First-principles data

With DFT-PBEsol, we obtain for Br2 Cl1 Tl3 (P-6m2) a stiffness matrix element C13 of 20.61 GPa, a stiffness matrix element C33 of 38.16 GPa and a stiffness matrix element C44 of 12.99 GPa.
Calculations on ordered PdGe0.5Si0.5 (P21/m) (+4.5% shear deformation between [001] and [100]) with DFT (r2SCAN) yield a mean NN distance of 2.472 angstrom, a shortest Pd nearest-neighbour distance of 2.470 angstrom and a largest Pd–ligand distance in the first coordination shell of 3.111 angstrom.
Calculations on NaCsGeBr6 (F-43m) with DFT-PBEsol yield a lowest optical phonon frequency at Γ (imaginary shown as negative) of -30.58 cm^-1.
With DFT-PBE, we obtain for Nb (Im-3m) an electronic density of states near the Fermi level (within about 0.2 eV) of 1.535 states/eV per atom and a mean magnitude of the group velocity on the Fermi surface of 5.535 10⁵ m/s.
With SCAN, we obtain for Cl1 Mg2 P1 (P3m1) an electron effective mass of 0.31 m_e.
Calculations on a sheet of Pb1 Se2 Te1 Zr1 with DFT (r2SCAN) (remark: doubtful) yield an electron affinity χ of 6.20 eV.
Calculations on Hf1 Nb1 O4 (P-4m2) with rev-vdW-DF2 (remark: doubtful: the average over energy may be far from the value at the Fermi level itself, and can even change the other way) yield an electronic density of states near the Fermi level (within about 0.2 eV) of 0.653 states/eV per atom.
With hybrid DFT (HSE06), we obtain for cobalt chloride (P-3m1) (keeping the CoBr2 lattice) a theoretical band-gap energy of 4.23 eV. Experiment gives unstrained CoCl2 (R-3m) an optical gap of 3.35 eV (single crystal, charge-transfer absorption edge).
With GLLB-SC, we obtain for O7 Sc2 Ti2 (C2/m) (remark: doubtful) a reciprocal of the direction-averaged inverse hole effective mass of 1.893 m_e.
Calculations on Bi1 O10 Sb2 Ta1 (Amm2) with DFT-PBE yield an electron effective mass of 0.49 m_e.
With PBE+U, we obtain for Gd2 Os1 Si3 (P63/mmc) a net spin moment of 0.00 Bohr magnetons per atom.
With DFT-PBEsol, we obtain for rock-salt tin monophosphide (Fm-3m) an electronic density of states near the Fermi level (within about 0.2 eV) of 0.324 states/eV per atom and a mean magnitude of the group velocity on the Fermi surface of 13.88 10⁵ m/s.
With DFT (LDA), we obtain for kagome LuMn6Sn6 (P6/mmm) ((0001) biaxial strain, ε = +2%) a mean atomic volume of 16.8 Å3/atom.
Calculations on Cd2 Cu2 S3 Se1 (Cm) with LAK (remark: doubtful: it includes the strain energy of another functional's geometry) yield a formation energy per atom of -0.50 eV per atom.
Calculations on Al3 O6 Ti1 (R3) with MACE-MPA-0 (machine-learned potential) (remark: without LO-TO splitting) yield a highest Γ-point phonon frequency of 688 cm^-1.
With GFN1-xTB (tight binding), we obtain for ordered Sn0.25Ge0.75 (P-4m2) ((110) biaxial strain, ε = -1%) an elastic strain energy of 1.564 meV/atom and a mean biaxial stress (tension positive) of -0.965 GPa.
Calculations on Cr3 Se4 (C2/m) (keeping the Ni3Se4 lattice) with DFT-PBEsol yield a mean NN distance of 2.405 angstrom and a mean first-shell distance ⟨R⟩ for the Cr site of 2.474 angstrom.
With MACE-MPA-0 (machine-learned potential), we obtain for C1 Hf1 N1 Ti1 (P4/mmm) (under biaxial strain of +2.25% in the (001) plane, other dimensions fixed) a lowest optical phonon frequency at Γ (imaginary shown as negative) of 165.9 cm^-1.
Calculations on a sheet of Cr1 Ge1 Te3 (+1% equibiaxial in-plane strain) with DFT (r2SCAN) yield a largest single-site spin moment (m_max) of 3.042 μ_B.
With DFT-PBE, we obtain for ordered Si0.5Sn0.5 (F-43m) a theoretical minimum direct energy gap of 0.389 eV.
With DFT-PBEsol, we obtain for ordered Hf0.5Zr0.5 (P-6m2) ((0001) biaxial strain, ε = +2%) a mean atomic volume of 22.6 Å3/atom.
Calculations on Al1 C1 Hf1 V1 (P-6m2) (ordered P3m1 structure with 0% unlike-atom pairs) with MACE-MPA-0 (machine-learned potential) yield a G_VRH of 100.3 GPa, a VRH Young's modulus of 248.7 GPa, an ω_max(Γ) of the simulation cell of 540.9 cm^-1 and a relative energy taking the P-3m1 atomic ordering with 0% unlike-species pairs as zero of -8.566 meV/atom.
With DFT (LDA), we obtain for Ni1 O2 Zn1 (R-3m) (remark: doubtful: it includes the strain energy of another functional's geometry) a formation energy per atom of -1.33 eV per atom.
Calculations on a sheet of magnesium chloride with hybrid DFT (HSE06) yield a VBM depth below vacuum of 9.23 eV.